With r2SCAN, we obtain for HfTiTa6Si4 (Amm2, No. 38) a computed band-gap energy of 0.00 eV.

With MACE-MPA-0 (machine-learned potential), we obtain for MgCd2ZnTe4 (R3m, No. 160) a lowest optical phonon frequency at Γ (imaginary shown as negative) of 23.53 1/cm.

In experiments on unstrained NbCo2 (Fd-3m), the volume is 12.95 Å³/atom (diffraction). Calculations on C15 NbCo2 (Fd-3m, No. 227) (ε_[111] = +3%, uniaxial) with PBEsol yield a volume of 12.4 Å³/atom.

With DD-r2SCANH, we obtain for MgBeSn2P2As2 (P1, No. 1) (+3% (001) biaxial strain) a computed band-gap energy of 1.37 eV.

Calculations on V4SiTe8 (F-43m, No. 216) with PBEsol yield a ΔHf of -0.29 eV/atom.

With LDA, we obtain for Ca2Ag3 (P-3m1, No. 164) a DOS within ~0.2 eV of EF of 0.517 states/eV per atom.

With LDA, we obtain for MgGa2PbN4 (I-42m, No. 121) an electron band mass of 0.12 m0.

With HSE06, we obtain for TiAg3Te4 (P-43m) (remark: doubtful: it includes the strain energy of another functional's geometry) a ΔHf of -0.37 eV/atom.